## polar orthorhombic ZrO2, (100) surface, 8.0 Å thick
r2SCAN+rVV10 results
remark: doubtful: the cells may differ in a second way, such as a distortion that only some of them made, so their differences needn't come from the stated change
computed smallest direct gap: 4.027 eV
expt.: bulk ZrO2 (monoclinic, P21/c): smallest direct gap 5.3 eV (electron energy loss spectroscopy)

## SnGeO4 (space group P-42_1m), (001) surface, 12.2 Å thick
MACE-MPA-0 (machine-learned potential) results
surface energy: 2.1 J/m²

## Li2MnO2F (space group Cc), (010) surface, 4.4 Å thick
LDA+U results
remark: doubtful: the gap is so narrow that the bands may be crossed or inverted
computed band gap: 0.0 eV

## rock-salt BaO (space group Fm-3m), (001) surface, 8.4 Å film
rev-vdW-DF2 results
electron affinity: 1.6 eV
expt.: BaO (Fm-3m): electron affinity 0.6 eV (approximate, oxide cathode, photoemission and absorption thresholds)

## chalcopyrite BeSiAs2 (space group I-42d), (110) surface, 7.5 Å film
PBEsol results
electron affinity: 4.8 eV

## TaVO5 (space group P2_1/m), substitutional nitrogen on the oxygen site (next to 1 V), doped with 5% nitrogen
r²SCAN results
computed widest gap near the Fermi level: 0.689 eV
computed gap between filled and empty levels: 0.570 eV

## B2NP (space group R3m), (11-20) surface, 8.7 Å thick
r²SCAN results
remark: doubtful: it includes the strain energy of another functional's geometry
surface energy: 0.4 J/m²

## ilmenite CdSnO3 (space group R-3), (11-20) surface, 8.2 Å film
PBEsol results
ionization potential: 6.9 eV

## Sr2CuO4 (space group I4/mmm)
PBEsol+D3 results
density of states within about 0.2 eV of the Fermi level: 0.645 states/eV per atom

## YNbO4 (space group P2/c)
r²SCAN results
computed smallest direct gap: 4.173 eV
expt.: YNbO4 (C2/c): optical gap 4.4 eV (luminescence excitation spectrum)

## SnO (space group Pnma), free-standing 2D crystal, number of layers: 4
HSE06 results
electron affinity: 3.0 eV
expt.: SnO (P4/nmm): electron affinity 3.8 eV (printed film about 4 nm thick, UPS)

## InGaSeTe (space group R3m)
PBE+D3(BJ) results
lattice constant a: 4.041 Å
lattice constant c: 24.77 Å

## MgPb3O4 (space group P4mm)
LAK results
computed widest gap near the Fermi level: 2.047 eV
computed gap between filled and empty levels: 2.047 eV

## TiSi (space group Cmmm)
LDA (VWN) results
density of states within about 0.2 eV of the Fermi level: 0.540 states/eV per atom

## LiLa5Si4 (space group Amm2)
PBEsol results
mean distance from Li to its 4 nearest neighbours: 2.836 Å

## CsBrF (space group I4/mmm), (110) surface, 12.1 Å film
PBEsol results
electron affinity: 3.0 eV